- Mn2VO5 (C2/c): Boltzmann equation in the hybrid HSE06 (remark: without scattering by spins) ratio of the lattice thermal conductivity in HSE06 at 300 K in the best direction to that in the worst 1.71, lattice thermal conductivity in HSE06 at 300 K in the worst direction 1.98 W/(m K), mean lattice thermal conductivity at 300 K by the Boltzmann equation in HSE06 2.54 W/(m K)
- PbLa2Te4 (I-42d): r²SCAN+rVV10 bulk modulus 50 GPa
- tellurantimony (antimony tritelluride): Meep, on r²SCAN+rVV10 with the gap of HSE06 wire-grid extinction ratio at 193 nm 11.0 dB, wire-grid transmittance at 193 nm 24 %
- cubic cadmium(II) sulfide (F$\bar{4}$3m), temperature: 300: r²SCAN+rVV10 lattice thermal conductivity along c at 300 K by the Boltzmann equation in r2SCAN 12.69 W/(m K) [measured: CdS (greenockite, P63mc): thermal conductivity = 16 W/(m K) (along c)]
- Sc$_{3}$AsTe$_{2}$ (C2/m), (131) surface: r2SCAN meta-GGA work function 3.40 eV
- Ti4MoC5 (P63/mmc): r2SCAN meta-GGA shear modulus 208.4 GPa, Young's modulus 502 GPa
- Rb$_{3}$Ag$_{3}$As$_{2}$ (R$\bar{3}$m): TASK theoretical excess of the least direct gap over the band gap in TASK 0.00 eV
- TbMn4Si2 (P42/mnm), (100) surface: r2SCAN meta-GGA surface energy 1.82 J/m²
- brown phase BaNd$_{2}$CuO$_{5}$: r2SCAN meta-GGA (remark: 4f moments left out; the magnetic order is undecided) largest atomic moment 0.61 μB, magnetisation 0.09 T, lead of parallel spins over the best other order 0.0 meV per magnetic atom
- MgAg5Al2 (Immm): r2SCAN meta-GGA density 6.95 g/cm³, energy above competing phases 117 meV/atom, states at Fermi level 0.32 per eV per atom
- ScInF₆ (R3̄, No. 148): r2SCAN meta-GGA lattice thermal conductivity along a at 300 K by the Boltzmann equation in r2SCAN 2.81 W/(m K), lattice thermal conductivity along b at 300 K by the Boltzmann equation in r2SCAN 2.81 W/(m K), lattice thermal conductivity along c at 300 K by the Boltzmann equation in r2SCAN 3.95 W/(m K), free path beyond which half of the heat is carried at 300 K by the Boltzmann equation in r2SCAN 9.3 nm, mean lattice thermal conductivity with one isotope of each element at 300 K by the Boltzmann equation in r2SCAN 3.19 W/(m K), share of the heat-carrying phonons' scattering that is by four-phonon collisions at 300 K by the Boltzmann equation in r2SCAN 17.8 %
- indium trifluoride (InF$_{3}$) (R$\bar{3}$c): HSE06 hybrid DFT theoretical band gap 6.46 eV [measured: band gap = 8.2 eV]
- Ca9Sn3O2 (P-3m1): strained cells' stresses (r²SCAN) longitudinal modulus, as AMSET was given it 106 GPa
- cubic BaTiO3 (Pm-3m): HSE06 hybrid DFT net magnetic moment 0.00 μB per atom
- chalcopyrite-type zinc germanium diphosphide: r²SCAN+rVV10 largest acousto-optic figure of merit for longitudinal sound 29.08 10⁻¹⁵ s³/kg, largest Brillouin figure n⁷p²/ρv 94.1 10⁻⁹ m² s/kg, change of the mean refractive index with pressure -8.90 10⁻³ per GPa, largest stress-optic coefficient 24.5 per TPa
- Th$_{4}$B$_{2}$C$_{5}$ (C2/m): r2SCAN meta-GGA root-mean-square Fermi velocity 3.11 10⁵ m/s, plasma frequency along a 1.47 eV, plasma frequency along b 1.80 eV, plasma frequency along c 1.38 eV
- LuRuGe (Pnma): r2SCAN meta-GGA volume 17.8 Å³ per atom [measured: volume = 17.81 Å³/atom (diffraction)]
- NbFe$_{3}$Ni$_{12}$ (Im$\bar{3}$m), (111) surface: r2SCAN meta-GGA work function 4.94 eV
- Hf$_{3}$SnO$_{8}$ (P2): the Bethe-Salpeter equation (on r²SCAN's bands) binding energy of the lowest singlet exciton by the Bethe-Salpeter equation 0.629 eV, height of the lowest singlet exciton above the lowest triplet 112.0 meV, best-polarised oscillator strength of the first bright exciton 0.5 per nm³, total oscillator strength of the first bright exciton 0.16 per nm³, separation of the lowest singlet from the first that isn't dark 0.000 meV, height of the first bright exciton above the lowest singlet 0.000 meV
- AgZn2InTe4 (I-42m): r²SCAN's bands fitted to HSE06's (with spin-orbit coupling) band gap of the bands used, in HSE06 with spin-orbit coupling 1.28 eV
- AcIrI (R-3m): rev-vdW-DF2 density 8.93 g/cm³, energy above competing phases -26 meV/atom, states at Fermi level 0.30 per eV per atom
- LaRh$_{5}$As$_{2}$ (Immm): r2SCAN meta-GGA density 9.94 g/cm³, energy above competing phases 11 meV/atom, states at Fermi level 0.56 per eV per atom
- tetragonal yttrium disilicide: isotropic Eliashberg theory in PBEsol superconducting temperature by isotropic Eliashberg theory 3.9 K
- La$_{3}$GaSe$_{6}$ (Cmc2$_{1}$): r2SCAN meta-GGA bulk modulus 51 GPa
- Mg$_{2}$ZnO$_{3}$ (P$\bar{3}$m1), temperature: 300, bands: hse06, carriers: electrons, doping: 19: r²SCAN's bands fitted to HSE06's (without spin-orbit coupling) band gap of the bands used, in HSE06 4.99 eV
- half-Heusler titanium cobalt antimonide: r2SCAN meta-GGA bulk modulus 154 GPa
- CaNb2O6 (Pbcn): r2SCAN meta-GGA lattice thermal conductivity along a at 300 K by the Boltzmann equation in r2SCAN 3.14 W/(m K), lattice thermal conductivity along b at 300 K by the Boltzmann equation in r2SCAN 2.98 W/(m K), lattice thermal conductivity along c at 300 K by the Boltzmann equation in r2SCAN 5.77 W/(m K), free path beyond which half of the heat is carried at 300 K by the Boltzmann equation in r2SCAN 18.7 nm, mean lattice thermal conductivity with one isotope of each element at 300 K by the Boltzmann equation in r2SCAN 4.00 W/(m K), share of the heat-carrying phonons' scattering that is by four-phonon collisions at 300 K by the Boltzmann equation in r2SCAN 7.1 %
- trisodium phosphide (Na$_{3}$P) (P6$_{3}$/mmc): AMSET without the carriers' screening of phonons (r²SCAN's bands fitted to HSE06's, with spin-orbit coupling) share of polar phonons in the pure crystal's scattering of electrons at 600 K 99 %, ratio of the best axis's peak power factor with electrons at 600 K by AMSET to the worst axis's at that doping 1.3, peak power factor with electrons at 600 K by AMSET along the best axis 3.5 μW/(cm K²), conductivity with 10¹⁹ electrons per cm³ at 600 K by AMSET 108 S/cm, mobility with 10¹⁹ electrons per cm³ at 600 K by AMSET 68 cm²/(V s)
- TiWSe (P4/nmm): r2SCAN meta-GGA shear modulus 47 GPa, Young's modulus 115 GPa
- FeVMoO$_{7}$ (P$\bar{1}$): HSE06, on the structure from r²SCAN+U, of the electrons alone, at long wavelengths birefringence 0.141, refractive index 2.001
- MnRuGe (C2/m), j: 0.9, double counting: fixed, bands: r2scan, kelvin: 600: r²SCAN+DMFT at 600 K with J = 0.9 eV and a fixed double counting, paramagnetic, with an assumed rate for phonons paramagnet's resistivity at 600 K by DMFT 145 μΩ cm, paramagnet's Seebeck coefficient at 600 K by DMFT 4 μV/K
- Sc$_{8}$RuAg$_{2}$ (C2/m): r2SCAN meta-GGA (remark: the magnetic order is undecided) largest atomic moment 0.24 μB, magnetisation 0.00 T, size of the spin polarisation at Fermi level 0.00 %, lead of parallel spins over the best other order -2 meV per magnetic atom